quadruple perovskite NaCu3V4O12: calculated and measured properties

Lattice constant a. Experiment gives 7.253 Å (polycrystal). Calculations give 7.208 Å with r²SCAN.